Simulation summary

Crystal, Symmetry, Case, Method, Result, experiment
ZrRhSn, P-62m, -, r²SCAN, majority-minus-minority spin polarisation of the current 0.0 %, -
RbAg2Cl3, Cmc21, -, HSE06, calculated band gap 3.43 eV, -
hexagonal TiVB₄, P6/mmm, -, r²SCAN, average volume per atom 8.1 Å^3/atom, -
orthorhombic YSn₂, Cmcm, -, r²SCAN, formation enthalpy -0.64 eV atom⁻¹, "formation enthalpy -194.5 kJ/mol, or -0.6721 eV/atom (direct isoperibol calorimetry)"
orthorhombic PbVOF₅, Ima2, -, PBE, calculated smallest valence-to-conduction band separation at the same k-point 1.47 eV, -
Y3TaO7, C2221, -, r2SCANh, average volume per atom 13.2 Å^3/atom, volume 13.17 Å³/atom (diffraction)
orthorhombic SnSe (stannous selenide), Cmc2₁, -, r2SCAN+rVV10, average volume per atom 27.2 Å^3/atom, SnSe (Fm-3m): volume 27.27 Å³/atom (diffraction)
tetragonal CrSi₂O₆, P4₂/mnm, -, r2SCAN+U, mass density 4.52 g cm⁻³; energy relative to competing phases 140 meV atom⁻¹, -
tetragonal KNa₂CuO₂, I4mm, -, PBE, magnetic moment 0.00 μ_B/atom, -
Heusler Co₂MnGe, -, transition: Curie, "PBE force theorem, Monte Carlo", Curie temperature from the magnetic force theorem 968 K, Curie temperature 905 K (bulk)
hexagonal GdAuSi, P6̄m2, -, r²SCAN, formation enthalpy -0.87 eV atom⁻¹, -
Li2CuAs, F-43m, -, r²SCAN, formation enthalpy -0.54 eV atom⁻¹, -
trigonal TlCr(SeO₄)₂, P3̄, -, r2SCAN+rVV10, shear modulus 26 GPa; elastic modulus (E) 62 GPa, -
tetragonal TlPO₃ (thallium(I) metaphosphate), P4̄2₁c, -, r2SCAN+rVV10, shear modulus 10 GPa; elastic modulus (E) 27 GPa, -
rhombohedral MnFeInO₄, R3m, -, r2SCAN+U, mass density 5.60 g cm⁻³; energy relative to competing phases 30 meV atom⁻¹, -
orthorhombic KMnBr₃, Pnma, -, r2SCAN+U+rVV10, magnetic moment 0.00 μ_B/atom, -
orthorhombic GeF₂ (germanium(II) fluoride), Pnma, -, r2SCAN+rVV10, average volume per atom 17.6 Å^3/atom, GeF2 (P212121): volume 16.73 Å³/atom (diffraction)
tetragonal CaCo₂P₂, I4/mmm, -, r²SCAN, B_0 100 GPa, -
CaMg2Mn6P6, P-3m1, -, r2SCAN+rVV10, formation enthalpy -0.68 eV atom⁻¹, -
hexagonal La₂ThAl₃, P6₃/mmc, -, r²SCAN, magnetic moment 0.00 μ_B/atom, -
monoclinic Hf₈Fe₁₁Co₄Zn, C2/m, -, r²SCAN, energy relative to competing phases 41 meV atom⁻¹; density of states at the Fermi level 0.50 per eV per atom, -
CdCl2-type cobaltous chloride, R3̄m, -, r2SCAN+U+rVV10, maximum magnetic moment on an individual atom 2.67 μ_B; saturation magnetic polarisation J_s 0.00 T; energy gain of the FM state over the most stable alternative spin configuration -1 meV per magnetic atom, "ordered moment 3.1 μB (rhombohedral, for Co, neutron diffraction)"
rhombohedral LiCa₂Os₃, R3̄m, -, r²SCAN, average volume per atom 18.0 Å^3/atom, -
chalcopyrite CuGaSe2, I-42d, -, PBEsol, average volume per atom 21.5 Å^3/atom, "volume 21.76 Å³/atom (293 K, diffraction)"